Compound  Symmetry  System  Theory  Remark  Result  expt.
rhombohedral Ga2InBN4  R3m, No. 160  -  LDA  -  volume 10.8 Å³/atom  -
rhombohedral RaSrF2 (radium strontium fluoride)  R-3m, No. 166  -  PET-MAD-S 1.6 (machine-learned potential)  without LO-TO splitting  highest zone-center phonon frequency 262 cm-1  -
CsCuS  Cmcm  -  Hartree-Fock  -  theoretical smallest direct gap 9.220 eV  -
trigonal Sc2O2S  P-3m1, No. 164  -  HSE06  -  theoretical band gap 3.19 eV  -
C11b PdTi2  -  uniaxial [100] strain of -2.25%  rev-vdW-DF2  -  lowest optical phonon at the zone centre (negative if imaginary) 155.7 cm⁻¹  -
rhombohedral Y2AsTe  R-3m, No. 166  -  PET-MAD-S 1.6 (machine-learned potential)  -  lowest optical phonon at the zone centre (negative if imaginary) 104.3 cm⁻¹  -
triclinic Ga3AlPAs2Sb  P1, No. 1  -  GFN1-xTB (tight binding)  -  shear modulus (Hill average) 28.93 GPa; Young's modulus (Hill average) 75.05 GPa; highest zone-centre vibration of the computed cell 372.3 cm⁻¹; energy of mixing from Ga4PAs2Sb and Al4PAs2Sb in the I-4 structure -26.58 meV/atom; Poisson's ratio (Hill average) 0.297; Vickers hardness (empirical estimate) 4.368 GPa  -
rhombohedral Sc2Mn3Fe intermetallic  R-3m, No. 166  -  r²SCAN  doubtful  volume 14.1 Å³/atom  -
tetragonal Zr2Ag3 intermetallic  I4/mmm, No. 139  -  SevenNet-0 (machine-learned potential)  -  elastic constant C11 96.68 GPa; elastic constant C12 111.1 GPa; elastic constant C13 93.26 GPa; elastic constant C33 116.0 GPa; elastic constant C44 36.07 GPa  -
trigonal Mg2Y2LuIn intermetallic  P-3m1, No. 164  -  HSE06  -  lowest optical phonon at the zone centre (negative if imaginary) 78.61 cm⁻¹  -
monoclinic ZrO2  -  -  SCAN  -  theoretical smallest direct gap 4.170 eV  smallest direct gap 5.3 eV (monoclinic, electron energy loss spectroscopy)
hexagonal ZrS2 (zirconium sulfide)  P6_3mc, No. 186  [11-20] axis strained by +3%, remaining dimensions unchanged  HSE06+D3  -  theoretical smallest direct gap 2.379 eV; energy relative to the unstrained cell 8.134 meV/atom; uniaxial stress, positive in tension 3.740 GPa  -